At the r²SCAN level, Zr4ScS8 [R-3m] shows an E_f of -1.9 eV per atom. According to r²SCAN, NbRu2Zn [P4/mmm] has an E_f of -0.3 eV per atom. According to HSE, InBe15Ge16P32 [P-4] has an E_f of -0.3 eV per atom. According to r2SCAN+U, WLaBO6 [P2_1] has an E_f of -2.9 eV per atom. According to r²SCAN, Cd7Nd2 [P-3m1] has an E_f of -0.3 eV per atom. At the r²SCAN level, UGd2S5 [Pnma] shows an E_f of -2.2 eV per atom. At the r²SCAN level, Zr4HfN6 [C2/m] shows an E_f of -1.9 eV per atom. According to r2SCAN+rVV10, Y2Zr3Si4 [P21/c] has an E_f of -1.0 eV per atom. At the r2SCAN+rVV10 level, Sc3Bi2Te [Cmcm] shows an E_f of -1.0 eV per atom. At the r²SCAN level, Pt5ScGe [P4/mmm] shows an E_f of -0.9 eV per atom. At the r²SCAN level, Al8SiO14 [Pmc2_1] shows an E_f of -3.2 eV per atom. According to r2SCAN+rVV10, InGeTe3 [P-31m] has an E_f of -0.3 eV per atom. At the r²SCAN level, HoPdGa4 [Cmcm] shows an E_f of -0.6 eV per atom. At the r²SCAN level, GaCuO2 [P2_1] shows an E_f of -1.3 eV per atom. At the r2SCAN+rVV10 level, Ca15Bi32SnO64 [C2/m] shows an E_f of -1.9 eV per atom. At the r²SCAN level, BiDyBa2O6 [Fm-3m] shows an E_f of -2.7 eV per atom. According to r2SCAN+U, W12RhSc11O48 [P2/m] has an E_f of -2.8 eV per atom. At the r²SCAN level, TaTlS3 [Pnma] shows an E_f of -1.0 eV per atom. At the r²SCAN level, YAsTe [Pnma] shows an E_f of -1.4 eV per atom. According to r2SCAN+rVV10, enargite Cu3AsS4 has an E_f of -0.3 eV per atom. Experiment gives it a formation enthalpy of -172.2 kJ/mol (powder, 298 K, EMF). According to r²SCAN, TcTa3 [P4/mmm] has an E_f of -0.3 eV per atom. According to DFT-LDA, IrMg2Si [P6_3/mmc] has an E_f of -0.6 eV per atom. At the r²SCAN level, Heusler InCu2La shows an E_f of -0.3 eV per atom. At the r2SCAN+rVV10 level, Cu8Si [Cmcm] shows an E_f of 0.0 eV per atom.